Simulation summary

crystal & symmetry & system & functional & remark & result & lab value \\
\hline
BaSrMg2O8 & No. 5 & superlattice period 2 + 2 & TASK & - & CBM effective mass 1.48 m₀ & - \\
zinc-blende GaSb & F-43m & - & DFT-HSE06 & - & theoretical E_g 0.78 eV & band gap = 0.81 eV (zincblende, 4 K) \\
B19 TiAu & Pmma & - & DFT (LDA) & - & theoretical E_g 0.00 eV & - \\
AuAlS2 & No. 156 & - & PET-OMat-S (machine-learned potential) & - & enthalpy of formation -0.55 eV atom⁻¹ & - \\
LaAgO3 & No. 40 & - & rSCAN & - & onset energy of strong light absorption (abs. coeff. 10/μm) 1.962 eV; spectral reflectance at 589 nm 31.97 %; refractive index n (λ = 589 nm) 3.380; 589 nm extinction coefficient 0.829; refractive index n (λ = 193 nm) 2.074; 193 nm extinction coefficient 0.805 & - \\
CoAu2Ni2 & No. 107 & - & DFT-PBEsol & - & enthalpy of formation 0.12 eV atom⁻¹ & - \\
LaRh2Si2O & No. 139 & - & TM & - & DOS within ~0.4 eV of E_F 0.405 states/eV per atom & - \\
TiNbC & No. 164 & superlattice period 4 + 4 & MS-B86bl & - & DOS within ~0.4 eV of E_F 0.708 states/eV per atom & - \\
CaNiPdGeSi & No. 28 & superlattice period 2 + 2 & HISS & - & DOS within ~0.4 eV of E_F 0.324 states/eV per atom & - \\
BaSrMg2Co2Ga4 & No. 123 & superlattice period 1 + 1 & DFT-PBEsol & - & elastic constant C33 149.6 GPa; elastic constant C44 20.86 GPa; Poisson's ratio (Voigt–Reuss–Hill average) 0.250; longitudinal sound velocity v_l (polycrystalline) 4.657 km/s; v_t (polycrystal) 2.690 km/s; θ_D from elastic constants 324.0 K & - \\
MgAsP & No. 21 & superlattice period 2 + 2 & DFT-HSE06 & - & isotropic shear modulus μ (Hill approximation) 22.45 GPa; Young's modulus (Voigt–Reuss–Hill average) 57.87 GPa; Poisson's ratio (Voigt–Reuss–Hill average) 0.289; longitudinal sound velocity v_l (polycrystalline) 4.880 km/s; v_t (polycrystal) 2.659 km/s; θ_D from elastic constants 311.9 K & - \\
In4SbAs2P & Cm & 1 + 1 superlattice & DFT-r2SCAN & - & enthalpy of formation -0.31 eV atom⁻¹ & - \\
Pd2Pt2CoNi & No. 11 & superlattice period 2 + 2 & DFT-r2SCAN & - & theoretical E_g 0.00 eV & - \\
Ag2AlGaO4 & No. 166 & superlattice period 1 + 1 & optB86b-vdW & doubtful & directionally averaged hole effective mass (harmonic mean) 0.757 m₀ & - \\
TiPdAu & No. 65 & superlattice period 1 + 1 & DFT-PBEsol & - & ρ_calc 12.35 g/cc; mean nearest-neighbour (NN) spacing 2.716 Å; lattice parameter a 4.722 Å; cell parameter along the b axis 8.479 Å; c lattice constant 4.719 Å; average nearest-neighbor distance around Au (CN = 10) 2.773 Å & - \\
Ag2AuIn & P3m1 & - & DFT (LDA) & - & elastic constant C33 180.7 GPa; elastic constant C44 31.57 GPa; highest Γ-point phonon frequency of the simulation cell 184.1 cm^-1; Poisson's ratio (Voigt–Reuss–Hill average) 0.387; longitudinal sound velocity v_l (polycrystalline) 3.607 km/s; v_t (polycrystal) 1.546 km/s & - \\
ScGaInAlN4 & No. 6 & superlattice period 1 + 1 & DFT-r2SCAN & - & average nearest-neighbor distance around Sc (CN = 4) 2.101 Å; average nearest-neighbor distance around Ga (CN = 4) 1.966 Å & - \\
Ti2AgAu & Pmm2 & 1 + 1 superlattice & DFT-HSE06 & - & DOS within ~0.4 eV of E_F 0.548 states/eV per atom; spin polarisation in the vicinity of the Fermi level -3.89 %; largest local magnetic moment (spin contribution) 1.213 μB & - \\
LaAg2AlPb & P4/mmm & 2 + 2 superlattice & DFT-r2SCAN & - & DOS within ~0.4 eV of E_F 0.435 states/eV per atom & - \\
Pb4Cd2Se3S3 & No. 47 & superlattice period 1 + 1 & DFT-HSE06 & - & average nearest-neighbor distance around Se (CN = 6) 2.963 Å & - \\
KInO2 & No. 194 & - & DFT-HSE06 & - & enthalpy of formation -1.63 eV atom⁻¹ & - \\
Mo3W3Ge2 & No. 148 & superlattice period 2 + 2 & DFT-r2SCAN & - & volume 15.2 Å³/atom & - \\
LaZrCo2Si2 & No. 164 & - & RPA@r2SCAN & - & enthalpy of formation -0.63 eV atom⁻¹ & - \\
V3Mo3Si2 & R-3 & 2 + 2 superlattice & DFT-PBEsol & - & volume 13.4 Å³/atom & - \\